Calculated properties

At the PBE+SOC level, Sc (scandium) [Fm-3m] shows an elastic stiffness coefficient c44 of 35.59 GPa, a Poisson's ratio (Hill) of 0.315, a polycrystalline longitudinal sound velocity of 5.233 km s⁻¹, a polycrystalline shear wave velocity of 2.719 km s⁻¹ and a Debye temperature from elastic constants of 311.1 K. Experiment gives Sc (P63/mmc) a Poisson's ratio of 0.279 (polycrystal, 295 K), a longitudinal speed of sound of 5.57 km/s, a transverse speed of sound of 3.07 km/s and a Debye temperature of 345.3 K.
At the GFN1-xTB (tight binding) level, Al2PAs [R3m] shows a Hill-averaged shear modulus G_H of 33.57 GPa, a VRH Young's modulus of 86.61 GPa and a relative energy vs. the P3m1 polymorph of -13.48 meV/atom.